compound, space group, system, experimental value, theory, remark, result
HfMgPd, "P4/nmm, No. 129", -, -, BEEF-vdW, -, formation enthalpy -0.52 eV/atom
Al6AsInP6, "R3m, No. 160", keeping the GaAl6P6As lattice, -, revPBE0, without LO-TO splitting, top zone-centre optical mode 502 cm⁻¹
O6Sr2TiZr, "C2/m, No. 12", -, -, HISS, -, min. optical phonon freq. at Γ (imag. as negative) 55.26 cm⁻¹
AgInIrZr, "F-43m, No. 216", -, -, HSE06, -, DOS near E_F (about ±0.2 eV) 0.602 states/eV per atom; average band velocity magnitude at E_F 4.681 10⁵ m/s
B2Ti3, "P4/mbm, No. 127", keeping the V3B2 lattice, -, r²SCAN, -, DOS near E_F (about ±0.2 eV) 0.908 states/eV per atom
Cu2ZnSnSe4, I-42m, -2% biaxial strain in the (110) plane, "unstrained Cu2ZnSnSe4 (tetragonal, I-4): band gap 1.0 eV", HSE06, -, computed E_g 0.57 eV
RuSiTi, "P-62m, No. 189", -, RuSiTi (Ima2): volume 14.16 Å³/atom (diffraction), PBEsol, -, mean atomic volume 14.0 A^3/atom
Be2PN3, Cmc21, -, -, PBEsol, -, min. optical phonon freq. at Γ (imag. as negative) 315.7 cm⁻¹; mean high-frequency relative permittivity 4.673; isotropic average of the lattice thermal conductivity tensor at 300 K 131.0 W m⁻¹ K⁻¹; direction-averaged lattice contribution to the thermal conductivity at 300 K with every element isotopically pure 131.3 W m⁻¹ K⁻¹; static refractive index n(0) averaged over directions 2.162
La4O4PbSn3, "I4mm, No. 107", -, -, BEEF-vdW, -, excess enthalpy over a mechanical mixture of P4/nmm LaSnO and P4/nmm LaPbO 1.999 meV per atom
AsH2Rb, "Imm2, No. 44", -, -, LDA, -, mean atomic volume 21.4 A^3/atom
PtS6SeTe, "Cm, No. 8", -, -, PET-OMat-S+D3(BJ) (machine-learned potential), -, highest zone-center phonon frequency of the computed cell 325.3 cm⁻¹
Ag2SnGeCl6, R3, -, -, PBEsol, -, electron effective mass m* 0.90 m₀
AgTaO3 (silver tantalate), "Pm-3m, No. 221", -, -, DD-r²SCANH, -, computed E_g 3.84 eV
FeSi-type RuSi, P213, -1.5% uniaxial strain along [001], unstrained RuSi (P213): band gap 0.26 eV (electrical transport), GLLB-SC, -, computed E_g 0.19 eV
Ag4O3S3, "P1, No. 1", -, -, r²SCAN, -, longest Ag–neighbour distance in the first coordination sphere 2.348 Å
HfZrP2S2, Imm2, on the lattice of HfZrAs2S2, -, v2-sregTM, -, DOS near E_F (about ±0.2 eV) 0.169 states/eV per atom
Ge4SSe4Sn, "R3m, No. 160", -, -, r²SCAN, doubtful: it relaxed to a cell whose proportions differ from the given one's by over 8%, directional harmonic mean hole mass ⟨1/m_h*⟩⁻¹ 0.321 m₀
Ga2HgS2Se2, "C2, No. 5", +1.5% [100]/[010] shear strain, -, HSE06, -, computed E_g 2.15 eV
AsGa3PSb, "Cm, No. 8", -, -, r²SCAN+SOC, -, formation enthalpy -0.34 eV/atom
In2Al3As3Sb2, Imm2, -, -, r²SCAN, -, a-axis length 4.265 Å; cell parameter along the b axis 4.266 Å; lattice parameter c 30.22 Å; ρ 4.705 g/cm³; average distance from each atom to its closest neighbor 2.576 Å
AgAl2Cu, "I-4m2, No. 119", keeping the AgCuZn2 lattice, -, PBEsol, -, computed E_g 0.00 eV
Ir2Zr, "Cmmm, No. 65", -, -, r²SCAN+rVV10, -, DOS near E_F (about ±0.2 eV) 0.556 states/eV per atom
CaHN, Pnma, on the lattice of SrHN, -, PBEsol, -, total (electronic + ionic) dielectric constant 67.3
LaAuGa2, R-3m, -3% biaxial strain in the (0001) plane, -, PBEsol, -, min. optical phonon freq. at Γ (imag. as negative) 78.16 cm⁻¹
MgZn4SSe4, R3m, -, -, LDA, -, mean atomic volume 21.7 A^3/atom
Se2SnZn, "R3m, No. 160", P = 2 GPa, -, r²SCAN+D3(BJ), -, min. optical phonon freq. at Γ (imag. as negative) 39.55 cm⁻¹
As2EuNiV, "I-4m2, No. 119", -, -, r²SCAN, without LO-TO splitting, top zone-centre optical mode 321 cm⁻¹
SrZn2O3, Immm, -, -, r²SCAN+D4, doubtful: it includes the strain energy of another functional's geometry, formation enthalpy -2.13 eV/atom
Br3ClH2Sc2, "P3m1, No. 156", -, -, LDA, -, electron effective mass m* 1.49 m₀
LiZn2InO4, I-42m, -, -, r²SCAN, without LO-TO splitting, top zone-centre optical mode 587 cm⁻¹
MoS4Sn, "R3m, No. 160", -, -, LDA, doubtful: it includes the strain energy of another functional's geometry, formation enthalpy -0.54 eV/atom
antifluorite dimagnesium carbide, -, -, -, HSE06, -, min. optical phonon freq. at Γ (imag. as negative) 381.4 cm⁻¹